Computed values

## BaPd$_5$ intermetallic (P6/mmm)
DFT (r2SCAN) results
ΔE$_f$: -0.36 eV per atom

## KNb$_3$O$_6$(SeO$_3$)$_2$ (R$\bar{3}$m)
HSE06+D3 results
ΔE$_f$: -2.02 eV per atom

## Na$_2$PdCl$_4$ (sodium palladium chloride) (P2$_1$/c)
r2SCAN+rVV10 results
ΔE$_f$: -1.51 eV per atom

## GdAl intermetallic (Cmcm)
DFT (r2SCAN) results
ΔE$_f$: -0.44 eV per atom

## LaBSe$_3$ (Pna2$_1$)
r2SCAN+rVV10 results
ΔE$_f$: -1.27 eV per atom

## Y2Ti5N8 (P-1)
DFT (r2SCAN) results
ΔE$_f$: -1.74 eV per atom

## norsethite BaMg(CO$_3$)$_2$ (R$\bar{3}$c)
DFT (r2SCAN) results
ΔE$_f$: -2.33 eV per atom
measured: formation enthalpy = -2351 kJ/mol (298.15 K, temperature dependence of the solubility product)

## LaYCu$_4$ intermetallic (P6/mmm)
DFT (r2SCAN) results
ΔE$_f$: -0.21 eV per atom